DFT results

We ran r2SCAN on Ca₅LiSnZn₅ (Imm2, No. 44) and found that its calculated band-gap energy is 0.00 eV.
We ran revTPSS on Mo3RuIrPt (Amm2) (at 4 GPa) and found that its calculated band-gap energy is 0.00 eV.
We ran PBEsol on Cd₃Hg₂S₃Te₂ (I4̄m2, No. 119) and found that its volume is 28.6 A^3/atom.
We ran HSEsol on HgNiPt₄ (P4/mmm, No. 123) and found that its DOS within ~0.2 eV of EF is 0.392 states/eV per atom and its max. atomic spin moment ms is 1.265 μ_B.
When C₁₈H₈N₄Se₂ (C2/m, No. 12) is calculated with r2SCAN+D3(BJ), the DOS within ~0.4 eV of EF is 0.122 states/eV per atom.
We ran r2SCAN+rVV10 on SbInPAs (R3m) (at 2 GPa) and found that its calculated band-gap energy is 0.00 eV.
When CrCsS₂ (Immm, No. 71) is calculated with PBEsol, the DOS within ~0.2 eV of EF is 0.832 states/eV per atom, the spin polarization around the Fermi energy is 55.72 % and the max. atomic spin moment ms is 0.350 μ_B.
When AsPbSe (Pnna, No. 52) is calculated with r2SCAN-L, the DOS within ~0.4 eV of EF is 0.401 states/eV per atom.
We ran LDA on AsIn₂P (Imma, No. 74) (remark: doubtful: it includes the strain energy of another functional's geometry) and found that its energy relative to the ordered P4/nmm structure is 0.572 meV/atom.
When SnTaTi₂ (P4₂/mmc, No. 131) ((001)-plane biaxial strain: -1%) is calculated with optB88-vdW, the DOS within ~0.2 eV of EF is 1.645 states/eV per atom.
We ran SevenNet-0 (machine-learned potential) on IrLa₄O₇ (C2/m, No. 12) and found that its Hill shear modulus is 38.29 GPa, its E_VRH is 102.4 GPa, its νH is 0.338, its polycrystalline longitudinal sound velocity is 4.542 km/s, its shear sound speed (polycrystalline) is 2.249 km/s and its Debye characteristic temperature from elastic data is 300.1 K.
We ran r2SCAN on GeS₂ (P4₂/nmc, No. 137) (at a pressure of 1 GPa) and found that its CBM effective mass is 0.24 m0.
We ran SCAN+rVV10 on Ir4HgGa3 (P4/mmm) (on the lattice of Ir4ZnGa3) and found that its reflectivity R(λ = 589 nm) is 48.40 %, its index of refraction at 589 nm is 3.132, its optical constant k at λ = 589 nm is 2.684, its index of refraction at 193 nm is 2.398 and its optical constant k at λ = 193 nm is 1.541.
We ran LDA on ZrFeCo4 (F-43m) (-1.2% biaxial strain in the (001) plane) and found that its net spin moment is 1.13 μB per atom.
When C6H14F2N2O10Sn2 (P-1) (at 2 GPa) is calculated with TASK (remark: doubtful), the hole effective mass (harmonic mean over directions) is 2.323 m0.
We ran r2SCAN on Sn₃Te₅Zn₂ (R3̄m, No. 166) (with the lattice vectors of Pb₃Zn₂Te₅) and found that its mean NN distance is 3.089 Å and its average Sn-site bond length (6 nearest neighbors) is 3.192 Å.
We ran OFR2 on FePdS₂ (P6̄m2, No. 187) (-2% uniaxial strain parallel to [0001]) and found that its net spin moment is 0.25 μB per atom.
When MgBeSnPbAs4 (C2) is calculated with HSE06, the formation energy from the elements is -0.24 eV per atom.
When Cu₃Mg₂O₆Sb (R3̄c, No. 167) ((101̄0)-plane biaxial strain: -2.4%) is calculated with PBEsol, the volume is 11.6 A^3/atom.
When ZnZrF6 (P-31c) (on the lattice of ZnTiF6) is calculated with HSE06, the calculated band-gap energy is 8.34 eV.
When GeNi₂Zr (P6₃/mmc, No. 194) is calculated with PBEsol, the formation energy from the elements is -0.68 eV per atom.
We ran vdW-DF-cx on Ag₂P₄Sr₃Zn₂ (P3̄m1, No. 164) ((101̄0)-plane biaxial strain: +1.2%) and found that its DOS within ~0.4 eV of EF is 0.090 states/eV per atom.
When CrCuO₂ (P6₃/mmc, No. 194) ((0001)-plane biaxial strain: +1.5%) is calculated with M11, the max. atomic spin moment ms is 2.928 μ_B. In experiments on CrCuO2 (R-3m), the ordered moment is 2.8 μB (for Cr, give or take 0.2, the largest moment of an elliptical helix, at 5 K, by neutron diffraction, on a single crystal).
We ran M06-SX on SnHfMoS6 (P3m1) and found that its calculated band-gap energy is 0.00 eV.